TlInS2-III (P63/mmc), +1% biaxial strain in the (11-20) plane by PBEsol → volume 23.5 Å³ per atom; vs experiment: unstrained TlInS2 (P63/mmc): volume = 23.43 Å³/atom (diffraction)
PbSeTeZn (#160), keeping the PbSnSeTe lattice by SevenNet-l3i5 (machine-learned potential) (remark: without LO-TO splitting) → highest zone-center phonon 180 cm⁻¹
Ga4MgO8Zn (#216) by PBE0@PBE → calculated band gap 5.36 eV; vs experiment: Zn0.5Mg0.5Ga2O4 (alloy, spinel, Fd-3m): optical gap = 4.75 eV (single crystal, pseudo-direct, optical absorption)
HfSSe (P2/m), +1% uniaxial strain along [001] by PBE+D3(BJ) → volume 23.1 Å³ per atom
NbMo2 (P-3m1), +3.6% biaxial strain in the (0001) plane, other dimensions held by PBEsol+SOC → density of states within about 0.2 eV of the Fermi level 0.584 states/eV per atom, mean Fermi velocity 6.765 10⁵ m/s
Ba2LaCu3O7 (Pmmm) by PBE → formation energy -1.79 eV per atom
LaNa2O4Y (#12), uniaxial strain ∥ [100]: -2% by PBEsol → volume 14.7 Å³ per atom
ReSSe (#186), external pressure of 3 GPa by PBE+D3(BJ) → volume 17.0 Å³ per atom